- monoclinic BaIn₂O₄ in P2₁/c: PBE0 energy of formation -1.96 eV/atom
- hexagonal BaO₁₁V₆ in P6₃/mmc: RPBE energy of formation -2.26 eV/atom
- orthorhombic BaF₄Mn in Cmc2₁: r²SCAN spin moment of Mn 4.17 μB; vs measured: ordered moment = 4.8 μB (for Mn, neutron diffraction)
- natisite-type GeLi₂O₅Ti, structure relaxed at the r²SCAN level: r2SCAN with independent particles and r2SCAN's gap, at 589 nm refractive index 1.98, birefringence 0.0979
- hexagonal Br₃La in P6₃/m: optB88-vdW lattice constant a 7.968 Å, lattice constant c 4.532 Å; vs measured: a = 7.965, c = 4.512 Å
- orthorhombic Br₃Mo in Pmmn: HSE spin moment of Mo 2.06 μB
- Fe3Si in Fm-3m: r²SCAN volume 11.1 Å³/atom; vs measured: volume = 11.34 Å³/atom (diffraction)
- monoclinic K₂S₅Sn₂ in C2/c, using the r2SCAN-rVV10 relaxed structure: DD-RSH-CAM with spin-orbit coupling theoretical least direct gap 3.24 eV
- tetragonal Ge₃Nb₅: rev-vdW-DF2 lattice constant a 10.174 Å, lattice constant c 5.134 Å; vs measured: a = 10.148, c = 5.152 Å (α, Mo5Si3 type)
- CsCl-type TlBr in Pm-3m: GGA-PBE (remark: too near zero to be told from an imaginary frequency) TO phonon at Γ 16.7 cm⁻¹; vs measured: zone-centre TO phonon = 43 cm⁻¹ (infrared reflectivity oscillator fit)
- cubic AlSb in F4̄3m, using the r2SCAN-rVV10 relaxed structure: r2SCANh theoretical least direct gap 2.55 eV; vs measured: smallest direct gap = 2.22 eV (zincblende, 298 K, electroreflectance)
- L12-ordered IrMn₃: GGA-PBEsol net moment 0.28 μB/atom
- half-Heusler CoSbZr in F4̄3m: GGA-PBEsol isotropic shear modulus 85.5 GPa, isotropic Young's modulus 216 GPa, isotropic Poisson's ratio 0.261, elastic constant C11 294 GPa, elastic constant C12 77.9 GPa, elastic constant C13 77.9 GPa; vs measured: Young's modulus = 207 GPa (sound velocities)
- chalcopyrite As₂SnZn: rVV10 volume 26.7 Å³/atom; vs measured: volume = 25.04 Å³/atom (diffraction)
- hexagonal GePd₂: r²SCAN volume 15.1 Å³/atom
- α-F₂HK: PET-MAD (a learned potential that was trained on r2SCAN), at its own relaxed structure and not DFT's volume 13.3 Å³/atom; vs measured: volume = 13.68 Å³/atom (diffraction)